{"formula": "trigonal C9LiNb12S6", "sg": "P-31m", "xc": "DFT (r2SCAN)", "enthalpy of formation [eV/atom]": -0.91}
{"formula": "rhombohedral BiO3Tl", "sg": "R-3", "xc": "r²SCAN+rVV10", "K0 [GPa]": 43}
{"formula": "Rh8CdZn7Sb8", "sg": "R-3m", "xc": "r²SCAN+rVV10", "enthalpy of formation [eV/atom]": -0.39}
{"formula": "trigonal AsCaIMg", "sg": "P-3m1", "xc": "r²SCAN+rVV10", "enthalpy of formation [eV/atom]": -1.40}
{"formula": "hexagonal Fe3GaTe2 (FGaT)", "sg": "P63/mmc", "xc": "DFT (r2SCAN)", "remark": "the magnetic order is undecided", "magnetic moment per atom [μ_B/atom]": 1.22, "experiment": "saturation moment per atom = 0.8403 μB (single crystal, 3 K, vibrating sample magnetometry)"}
{"formula": "orthorhombic BCdInO4", "sg": "Pnma", "xc": "DFT (r2SCAN)", "modulus of rigidity [GPa]": 45, "elastic modulus [GPa]": 121}
{"formula": "monoclinic Hg2In3S12ScSn2", "sg": "C2/m", "xc": "hybrid DFT (HSE06)", "theoretical bandgap energy [eV]": 1.93}
{"formula": "tetragonal Cs2Li8S2Se3", "sg": "I4/mmm", "xc": "hybrid DFT (HSE06)", "theoretical bandgap energy [eV]": 3.31}
{"formula": "rhombohedral BaBiSn2", "sg": "R-3m", "case": "(01-12) facet", "xc": "r²SCAN+rVV10", "work function [eV]": 2.88}
{"formula": "Ca5Mg4V6O24", "sg": "Fddd", "xc": "hybrid DFT (HSE06)", "magnetic moment per atom [μ_B/atom]": 0.00}
{"formula": "tetragonal Ba2O4Sr", "sg": "P4/nmm", "case": "(001) facet", "xc": "DFT (r2SCAN)", "remark": "with the H2O split", "E_ads(H2O) [eV]": -1.35}
{"formula": "WMoS4", "sg": "P-6m2", "xc": "hybrid DFT (HSE06)", "theoretical Eg^dir [eV]": 1.86, "theoretical fundamental gap including spin–orbit effects [eV]": 1.28, "experiment": "Mo0.5W0.5S2 (alloy, 2H, P63/mmc): smallest direct gap = 1.94 eV (80 K, reflectance spectroscopy); WMoS4 (alloy, P63/mmc): band gap = 1.4 eV (photoluminescence at ambient conditions)"}
{"formula": "rhombohedral O3Pb2Tl2", "sg": "R-3m", "xc": "vdW-DF3-opt2", "theoretical density [g/cc]": 10.20, "formation energy with respect to competing phases [meV per atom]": 87}
{"formula": "K16Cd8Te15", "sg": "P1", "xc": "a fit to the RPA's screening (on r²SCAN's bands)", "reciprocal screening length [Å⁻¹]": 1.09}
{"formula": "TiTaO4", "sg": "P21", "xc": "SCAN", "theoretical density [g/cc]": 7.84}
{"formula": "rhombohedral AlIn3O6", "sg": "R-3", "xc": "hybrid DFT (HSE06)", "theoretical Eg^dir [eV]": 3.49, "theoretical fundamental gap including spin–orbit effects [eV]": 3.34}
{"formula": "Sc3ZrCo2Ga2", "sg": "Pn-3m", "case": "(110) surface", "xc": "DFT (r2SCAN)", "surface energy per unit area [J/m²]": 1.60}
{"formula": "monoclinic O6P4S", "sg": "P21/c", "case": "(100) facet", "xc": "RPBE", "H adsorption energy (RPBE) [eV]": 0.90}
{"formula": "orthorhombic Ga2O9Sn2Ti2", "sg": "Pbam", "xc": "DFT (r2SCAN)", "enthalpy of formation [eV/atom]": -2.35}
{"formula": "rhombohedral Ni13Si7Tc3Zr6", "sg": "R3m", "xc": "DFT (r2SCAN)", "mean energy for a set of vacant lattice sites [eV]": 1.26}
{"formula": "SrCaZr2O6", "sg": "R-3", "xc": "DFT (r2SCAN)", "K0 [GPa]": 129}
{"formula": "cubic Ca7CdO8", "sg": "Fm-3m", "xc": "DFT (r2SCAN)", "theoretical density [g/cc]": 3.96, "formation energy with respect to competing phases [meV per atom]": 0, "cohesive energy (E_coh) [eV/atom]": 5.38}
{"formula": "D0a MoNi3", "case": "(001) facet", "xc": "RPBE", "ΔE_ads of undissociated N2 at the RPBE level [eV]": -0.25}
{"formula": "cubic Co9S2Se6", "sg": "Fm-3m", "xc": "DFT (r2SCAN)", "modulus of rigidity [GPa]": 61, "elastic modulus [GPa]": 135}
{"formula": "Zr2Si2Te3Se4", "sg": "P-1", "xc": "r²SCAN+rVV10", "magnetic moment per atom [μ_B/atom]": 0.00}
{"formula": "tetragonal AsB2Co5", "sg": "I4/mcm", "xc": "DFT (r2SCAN)", "maximum local moment m_max [μB]": 1.40, "volume magnetization μ0M [T]": 0.89, "absolute value of the spin polarization at EF [%]": 8, "energy by which FM order is favored over the best competing order [meV per magnetic atom]": 6}
{"formula": "tetragonal Cu2O5Ru", "sg": "I4mm", "xc": "r²SCAN+U+rVV10", "theoretical Eg^dir [eV]": 1.33}
{"formula": "Cu3Hf2Ta2O12", "sg": "Pn-3", "xc": "r²SCAN+U", "atomic volume [A^3/atom]": 11.6}
{"formula": "triclinic Li2W2O7 (lithium ditungstate)", "sg": "P-1", "xc": "DFT (r2SCAN)", "magnetic moment per atom [μ_B/atom]": 0.00}
{"formula": "triclinic Ag2BiCl2F3", "sg": "P-1", "xc": "hybrid DFT (HSE06)", "theoretical Eg^dir [eV]": 3.30, "theoretical fundamental gap including spin–orbit effects [eV]": 3.17, "theoretical density [g/cc]": 4.80, "formation energy with respect to competing phases [meV per atom]": 32}
{"formula": "W7Re2B4C7", "sg": "Pmm2", "case": "dilute Cu solute", "xc": "DFT (r2SCAN)", "solution energy of Cu [eV]": 2.88, "dissolution energy of copper at saturation [eV]": 2.88, "change in crystal volume on incorporating a single copper impurity [Å³]": -0.6}
{"formula": "LaOsIrB2", "sg": "Fdd2", "case": "(110) surface", "xc": "DFT (r2SCAN)", "surface energy per unit area [J/m²]": 1.76}